PbSnCl4 (space group Pmn21); DFT-PBEsol; electron effective mass 0.83 m0
TiCrSb2, (10-10) film, about 14 Å thick, with As for the outermost Sb; DFT (LDA); net magnetization 0.58 μB per atom
(11-20)-oriented CsCrS2 surface (space group R-3m), 5.5 Å film; DFT-r2SCAN; E_surf 0.52 J/m2
ZnCl2 (space group I-42d); DFT-PBE; cell parameter a 5.768 angstrom; lattice constant c 10.10 angstrom; density 2.694 g/cm^3; mean nearest-neighbour distance 2.298 angstrom; minimum atomic pair distance r_min 2.298 angstrom [lab value: a = 5.398, c = 10.33 Å (α), density = 2.91 g/cm³ (α)]
orthorhombic Li2NiO2, neutral point defect Vac_Li, 45-atom cell, from the pure elements; AM05 (remark: doubtful: it includes the strain energy of another functional's geometry); defect formation enthalpy ΔHf 2.30 eV
GeSb2SeTe3 (space group R3m); rVV10; softest optical mode frequency at q = 0 (negative if unstable) 37.20 cm⁻¹
Si2CO2, point defect Al_Si in a sheet, 1 in 8; DFT-PBEsol; substitution energy E_sub 1.18 eV
Mg5Ge (space group R32), point defect Zn_Mg (next to 3 Ge and 9 Mg), 1 in 20; PET-OMAD-S (machine-learned potential); substitution energy E_sub 0.04 eV
HfZrSi2O8 (space group I-4m2); DFT (LDA); enthalpy of formation -3.59 eV/atom
In2GaP3 (space group I-4m2); WC; volume per atom 24.0 Å³/atom
CuO (space group P42/mmc); SevenNet-0 (machine-learned potential); volume per atom 11.1 Å³/atom [lab value: CuO (C2/c): volume = 10.11 Å³/atom (diffraction)]
(010)-oriented In5GaAs6 surface (space group Cm), 19.5 Å film; DFT-r2SCAN; electron affinity 4.49 eV
(100)-oriented CaMnO3 surface (space group Pnma), 7.9 Å film; DFT-PBEsol (remark: not the ground state); mean nearest-neighbour distance 1.914 angstrom; z_max − z_min of the slab's atomic positions 7.204 angstrom; minimum atomic pair distance r_min 1.714 angstrom
epsilon-InSe, point defect Pb_In (site 2 of 2), 1 in 16; vdW-DF-C09 (remark: doubtful: the moment doesn't fit the electron count, so bands are partly filled on this k-mesh); cell spin magnetic moment 0.763 Bohr magnetons; largest single-site spin moment (m_max) 0.168 Bohr magnetons
Si7C6Ge (space group Imm2), point defect In_Si (site 3 of 4), 7.14% In; PBE+D3 (remark: doubtful: the k-mesh, or the interpolation on it, may be too coarse); near-Fermi-level density of states (DOS, window half-width ≈ 0.4 eV) 0.032 states/eV per atom
Mg4ZnO5, (100)-oriented film, about 9 Å thick ({211} on the underlying cubic axes), with Sn for the outermost Mg; DFT-PBEsol; mean nearest-neighbour distance 2.020 angstrom; thickness between the outermost atoms 8.173 angstrom; distance from a substituent to the closest unsubstituted atom of the slab 2.113 angstrom